Simulation summary

compound	space group	case	measured	theory	remark	result
HfTaAlC	P6̄m2, #187	at the lattice parameters of TiTaAlC	-	r2SCAN meta-GGA	-	ρph(300 K) in the ab plane 19.72 μΩ·cm; c-axis ρe-ph at room temperature 28.16 μΩ·cm; electron-phonon coupling constant λ 0.303; mean free path of electrons at room temperature 10.45 nm
Pt	Fm-3m	+3% uniaxial strain along [001]	unstrained Pt (Fm-3m): resistivity = 9.81 μΩ cm (273 K, bulk metal), resistivity = 9.8 μΩ cm (annealed), electron–phonon coupling constant = 0.6 (empirical, from tunnelling, Tc and specific heat)	GGA-PBEsol	-	ρph(300 K) in the ab plane 8.263 μΩ·cm; c-axis ρe-ph at room temperature 7.966 μΩ·cm; electron-phonon coupling constant λ 0.554; mean free path of electrons at room temperature 5.692 nm
Mg4IrPdGe2	P-6m2	-	-	r2SCAN meta-GGA	-	ρph(300 K) in the ab plane 6.664 μΩ·cm; electron-phonon coupling constant λ 0.190; mean free path of electrons at room temperature 21.80 nm
Sc₂Zn₃Ge	R3̄m, #166	-	-	r2SCAN meta-GGA	-	ρph(300 K) in the ab plane 27.50 μΩ·cm; c-axis ρe-ph at room temperature 25.87 μΩ·cm; electron-phonon coupling constant λ 0.361; mean free path of electrons at room temperature 5.619 nm
gold	R3̄m, #166	-	Au (Fm-3m): resistivity = 2.35 μΩ cm (DC), resistivity = 2.2 μΩ cm (bulk value), electron–phonon coupling constant = 0.13 (femtosecond pump-probe reflectivity)	r2SCAN meta-GGA	-	ρph(300 K) in the ab plane 3.486 μΩ·cm; c-axis ρe-ph at room temperature 3.748 μΩ·cm; electron-phonon coupling constant λ 0.259; mean free path of electrons at room temperature 24.75 nm
Zr₃Cu₂AuAl₃	P6̄2m, #189	-	-	GGA-PBEsol	doubtful	ρph(300 K) in the ab plane 126.9 μΩ·cm; c-axis ρe-ph at room temperature 113.9 μΩ·cm; electron-phonon coupling constant λ 0.409; mean free path of electrons at room temperature 5.213 nm
lanthanum disilicide	P6₃mc, #186	-	LaSi2 (tetragonal, I41/amd): resistivity = 236 μΩ cm; LaSi2 (tetragonal, ThSi2 type, I41/amd): resistivity = 273 μΩ cm	r2SCAN meta-GGA	-	ρph(300 K) in the ab plane 25.46 μΩ·cm; c-axis ρe-ph at room temperature 46.45 μΩ·cm; electron-phonon coupling constant λ 0.510; mean free path of electrons at room temperature 5.339 nm
Ti₂SbS	R3m, #160	-	-	r2SCAN meta-GGA	-	ρph(300 K) in the ab plane 30.88 μΩ·cm; c-axis ρe-ph at room temperature 29.40 μΩ·cm; electron-phonon coupling constant λ 0.443; mean free path of electrons at room temperature 4.712 nm
PdCu₅	P6̄2m, #189	-	-	r2SCAN meta-GGA	-	ρph(300 K) in the ab plane 2.635 μΩ·cm; c-axis ρe-ph at room temperature 3.352 μΩ·cm; electron-phonon coupling constant λ 0.147; mean free path of electrons at room temperature 29.81 nm
Ir2NiSi6	P-3m1	on the lattice of Co2NiSi6	-	GGA-PBEsol	-	ρph(300 K) in the ab plane 15.44 μΩ·cm; c-axis ρe-ph at room temperature 30.97 μΩ·cm; electron-phonon coupling constant λ 0.531; mean free path of electrons at room temperature 8.134 nm
SrNiGaGe₂	I4mm, #107	at the lattice parameters of SrNiSnGe₂	-	r2SCAN meta-GGA	-	ρph(300 K) in the ab plane 28.54 μΩ·cm; c-axis ρe-ph at room temperature 21.86 μΩ·cm; electron-phonon coupling constant λ 0.375; mean free path of electrons at room temperature 8.586 nm
VW₂N₃	R32, #155	-	-	r2SCAN meta-GGA	-	ρph(300 K) in the ab plane 19.50 μΩ·cm; c-axis ρe-ph at room temperature 15.45 μΩ·cm; electron-phonon coupling constant λ 0.746; mean free path of electrons at room temperature 3.973 nm
Mo₃AsP₂	P6̄m2, #187	at the lattice parameters of Ta₃AsP₂	-	r2SCAN meta-GGA	-	ρph(300 K) in the ab plane 21.15 μΩ·cm; c-axis ρe-ph at room temperature 16.35 μΩ·cm; electron-phonon coupling constant λ 0.350; mean free path of electrons at room temperature 6.578 nm
molybdenum mononitride	P6₃/mmc, #194	+0.75% [0001] uniaxial strain	-	r2SCAN meta-GGA	-	ρph(300 K) in the ab plane 13.70 μΩ·cm; c-axis ρe-ph at room temperature 57.56 μΩ·cm; electron-phonon coupling constant λ 0.735; mean free path of electrons at room temperature 4.548 nm
Mg₅Au	P4/mmm, #123	at the lattice parameters of Mg₅Ni	-	GGA-PBEsol	-	ρph(300 K) in the ab plane 4.793 μΩ·cm; c-axis ρe-ph at room temperature 5.676 μΩ·cm; electron-phonon coupling constant λ 0.269; mean free path of electrons at room temperature 19.55 nm
CaPdNiP₂	I4̄m2, #119	-	-	r2SCAN meta-GGA	-	ρph(300 K) in the ab plane 28.38 μΩ·cm; c-axis ρe-ph at room temperature 11.99 μΩ·cm; electron-phonon coupling constant λ 0.406; mean free path of electrons at room temperature 7.207 nm
Hf3TiC2N2	P4/mmm	-	-	r2SCAN meta-GGA	-	ρph(300 K) in the ab plane 17.26 μΩ·cm; c-axis ρe-ph at room temperature 30.20 μΩ·cm; electron-phonon coupling constant λ 0.517; mean free path of electrons at room temperature 6.637 nm
YRhPO	P4/nmm, #129	-	-	r2SCAN meta-GGA	-	ρph(300 K) in the ab plane 42.85 μΩ·cm; c-axis ρe-ph at room temperature 2914 μΩ·cm; electron-phonon coupling constant λ 0.718; mean free path of electrons at room temperature 3.995 nm
CaCuRuGe2	I-4m2	-	-	r2SCAN meta-GGA	-	ρph(300 K) in the ab plane 27.27 μΩ·cm; c-axis ρe-ph at room temperature 42.26 μΩ·cm; electron-phonon coupling constant λ 0.410; mean free path of electrons at room temperature 4.857 nm
RuAl3	P-3m1	-	-	r2SCAN meta-GGA	-	ρph(300 K) in the ab plane 14.40 μΩ·cm; c-axis ρe-ph at room temperature 11.16 μΩ·cm; electron-phonon coupling constant λ 0.667; mean free path of electrons at room temperature 7.711 nm
SrCo₂Ge₂	I4/mmm, #139	-	-	r2SCAN meta-GGA	-	ρph(300 K) in the ab plane 20.95 μΩ·cm; c-axis ρe-ph at room temperature 11.45 μΩ·cm; electron-phonon coupling constant λ 0.162; mean free path of electrons at room temperature 13.71 nm
NbO	Pm-3m	+0.5% uniaxial strain along [111]	unstrained NbO (Pm-3m): resistivity = 21 μΩ cm (295 K), resistivity = 20 μΩ cm (300 K, approximate, NbOx with x 0.98 to 1.02)	r2SCAN meta-GGA	-	ρph(300 K) in the ab plane 18.57 μΩ·cm; c-axis ρe-ph at room temperature 18.81 μΩ·cm; electron-phonon coupling constant λ 0.523; mean free path of electrons at room temperature 8.111 nm
YScSe2	R3m	-	-	GGA-PBEsol	doubtful	ρph(300 K) in the ab plane 37.25 μΩ·cm; c-axis ρe-ph at room temperature 76.32 μΩ·cm; electron-phonon coupling constant λ 0.162; mean free path of electrons at room temperature 10.50 nm
ZrMo2N3	P-6m2	-	-	r2SCAN meta-GGA	doubtful	ρph(300 K) in the ab plane 42.59 μΩ·cm; c-axis ρe-ph at room temperature 1455 μΩ·cm; electron-phonon coupling constant λ 0.618; mean free path of electrons at room temperature 3.154 nm
Ti₂W₃C₂N₃	P6̄m2, #187	-	-	r2SCAN meta-GGA	-	ρph(300 K) in the ab plane 62.72 μΩ·cm; electron-phonon coupling constant λ 0.794; mean free path of electrons at room temperature 2.409 nm
In₃Sb₂	P3̄m1, #164	-	-	GGA-PBEsol	-	ρph(300 K) in the ab plane 39.74 μΩ·cm; c-axis ρe-ph at room temperature 74.00 μΩ·cm; electron-phonon coupling constant λ 0.819; mean free path of electrons at room temperature 4.472 nm
SrScSb	P4/nmm	-	-	GGA-PBEsol	doubtful	ρph(300 K) in the ab plane 98.73 μΩ·cm; c-axis ρe-ph at room temperature 137.1 μΩ·cm; electron-phonon coupling constant λ 0.351; mean free path of electrons at room temperature 3.245 nm
TiPt₂Cu	I4/mmm, #139	-	-	r2SCAN meta-GGA	-	ρph(300 K) in the ab plane 16.23 μΩ·cm; c-axis ρe-ph at room temperature 5.593 μΩ·cm; electron-phonon coupling constant λ 0.191; mean free path of electrons at room temperature 12.48 nm
Mg₂Y₃Ag	P4/mmm, #123	-	-	r2SCAN meta-GGA	-	ρph(300 K) in the ab plane 47.31 μΩ·cm; c-axis ρe-ph at room temperature 55.63 μΩ·cm; electron-phonon coupling constant λ 0.592; mean free path of electrons at room temperature 3.617 nm
Nb₅W₃	P4/mmm, #123	-	-	r2SCAN meta-GGA	-	ρph(300 K) in the ab plane 8.904 μΩ·cm; c-axis ρe-ph at room temperature 14.73 μΩ·cm; electron-phonon coupling constant λ 0.635; mean free path of electrons at room temperature 7.521 nm
ScZrSnN	P-6m2	-	-	r2SCAN meta-GGA	-	ρph(300 K) in the ab plane 19.54 μΩ·cm; c-axis ρe-ph at room temperature 147.5 μΩ·cm; electron-phonon coupling constant λ 0.440; mean free path of electrons at room temperature 7.488 nm
RuPt	P-6m2	-	-	GGA-PBEsol	-	ρph(300 K) in the ab plane 19.17 μΩ·cm; c-axis ρe-ph at room temperature 17.82 μΩ·cm; electron-phonon coupling constant λ 0.652; mean free path of electrons at room temperature 3.203 nm